MACE-MPA-0 (machine-learned potential) run on V5WRu4 [P4/mmm] (remark: without LO-TO splitting) finished: highest zone-center phonon = 305 cm⁻¹
DFT-r2SCAN run on CdSiO3 [P21/c] (remark: without LO-TO splitting) finished: highest zone-center phonon = 1127 cm⁻¹
PET-OMat-S (machine-learned potential) run on YNiAl4Si2 [R-3m] (remark: without LO-TO splitting) finished: highest zone-center phonon = 342 cm⁻¹
DFT-HSE06 run on Fe2AgIn3 [P4/mmm] (remark: doubtful: it relaxed to a cell whose proportions differ from the given one's by over 8%; without LO-TO splitting) finished: highest zone-center phonon = 178 cm⁻¹
MACE-MPA-0 (machine-learned potential) run on BaHgSi [P63/mmc] (remark: without LO-TO splitting) finished: highest zone-center phonon = 203 cm⁻¹
SevenNet-0 (machine-learned potential) run on TaNb2Cu2Al7 [Cm] (remark: without LO-TO splitting) finished: highest zone-center phonon = 373 cm⁻¹
PET-OMat-S (machine-learned potential) run on Hf2MnNi3 [R-3m] (remark: without LO-TO splitting) finished: highest zone-center phonon = 324 cm⁻¹
DFT-PBEsol run on Mo3Rh2Ni [P-6m2] (remark: without LO-TO splitting) finished: highest zone-center phonon = 248 cm⁻¹
MACE-MPA-0 (machine-learned potential) run on TiCo2Al5 [I4/mmm] (remark: without LO-TO splitting) finished: highest zone-center phonon = 362 cm⁻¹
DFT-PBEsol run on SrPd2GaAl [I-4m2] (remark: without LO-TO splitting) finished: highest zone-center phonon = 260 cm⁻¹
DFT (LDA) run on indium monoselenide (InSe), freestanding sheet (remark: without LO-TO splitting) finished: highest zone-center phonon = 233 cm⁻¹
MACE-MPA-0 (machine-learned potential) run on monoclinic Na2Co2TeO6 (remark: without LO-TO splitting) finished: highest zone-center phonon = 607 cm⁻¹
PET-MAD-S 1.6 (machine-learned potential) run on RbK4CuBi2 [R-3m] (remark: without LO-TO splitting) finished: highest zone-center phonon = 218 cm⁻¹
PET-OMat-S (machine-learned potential) run on Co3Ni4 [R3] (remark: without LO-TO splitting) finished: highest zone-center phonon = 270 cm⁻¹
PET-OMat-S (machine-learned potential) run on Cr4InGa [P4/nmm] (remark: without LO-TO splitting) finished: highest zone-center phonon = 298 cm⁻¹
DFT-r2SCAN run on KAu2AsO4 [I222] (remark: without LO-TO splitting) finished: highest zone-center phonon = 737 cm⁻¹
Stillinger-Weber (force field) run on HgCdSTe [R3m], -2% biaxial strain in the (0001) plane (remark: without LO-TO splitting) finished: highest zone-center phonon = 338 cm⁻¹
DFT-PBEsol run on Hf2Zr4RuSn2 [Amm2] (remark: without LO-TO splitting) finished: highest zone-center phonon = 208 cm⁻¹
DFT-HSE06 run on NaRuS2 [P-3m1] (remark: without LO-TO splitting) finished: highest zone-center phonon = 325 cm⁻¹
GFN1-xTB (tight binding) run on wurtzite InN [P63mc], +0.75% biaxial strain in the (0001) plane (remark: without LO-TO splitting) finished: highest zone-center phonon = 427 cm⁻¹; vs experiment: InN (F-43m): highest zone-centre phonon 457 cm⁻¹ (film, Raman scattering)
PET-OMAD-S (machine-learned potential) run on BaLaCuS2Te [Cmcm] (remark: without LO-TO splitting) finished: highest zone-center phonon = 260 cm⁻¹
DFT-r2SCAN run on hexagonal close-packed magnesium, +1% biaxial strain in the (0001) plane (remark: doubtful: the k-mesh, or the interpolation on it, may be too coarse; without LO-TO splitting) finished: highest zone-center phonon = 265 cm⁻¹; vs experiment: unstrained Mg (hcp, P63/mmc): highest zone-centre phonon 7.23 THz (290 K, Γ3+ mode, from force-constant fit to measured phonon data)
PET-OMat-S (machine-learned potential) run on In5P2As3 [I-4m2] (remark: without LO-TO splitting) finished: highest zone-center phonon = 296 cm⁻¹
PET-OMat-S (machine-learned potential) run on UIrPb2 [Immm] (remark: without LO-TO splitting) finished: highest zone-center phonon = 182 cm⁻¹
PET-OMat-S+D3(BJ) (machine-learned potential) run on C10H4F3NO2S [P21/c], at 6 GPa (remark: without LO-TO splitting) finished: highest zone-center phonon = 3284 cm⁻¹
PET-MAD-S 1.6 (machine-learned potential) run on Sn3ZnN2 [P63/mmc] (remark: without LO-TO splitting) finished: highest zone-center phonon = 477 cm⁻¹
DFT-PBEsol run on MgPd5Cu2 [I4/mmm] (remark: without LO-TO splitting) finished: highest zone-center phonon = 266 cm⁻¹
DFT-PBEsol run on Cs5CoSO2 [P4/mmm] (remark: without LO-TO splitting) finished: highest zone-center phonon = 740 cm⁻¹
PET-OMat-S+D3(BJ) (machine-learned potential) run on Al2MoO6 [P-31m] (remark: without LO-TO splitting) finished: highest zone-center phonon = 810 cm⁻¹
PET-OMAD-S (machine-learned potential) run on InAl2P2Bi [Imm2] (remark: without LO-TO splitting) finished: highest zone-center phonon = 409 cm⁻¹
DFT-HSE06 run on Sc2Co3Al [P63/mmc] (remark: without LO-TO splitting) finished: highest zone-center phonon = 412 cm⁻¹
PET-MAD-S 1.6 (machine-learned potential) run on Li2CaAsP [I4mm] (remark: without LO-TO splitting) finished: highest zone-center phonon = 426 cm⁻¹